| crystal | space group | measured | theory | volume per atom [Å^3/atom] |
|---|---|---|---|---|
| IrO4W | P2_1/c, no. 14 | - | PET-OMat-S (machine-learned potential) | 12 |
| berlinite AlPO4 | P3121 | volume 12.88 Å³/atom (298 K, diffraction) | MACE-MPA-0 (machine-learned potential) | 14 |
| Y2Sc2Si3 | P-6m2 | - | DFT (PBEsol) | 25 |
| HfO8Zr3 | I-42m, no. 121 | - | DFT (PBEsol) | 11 |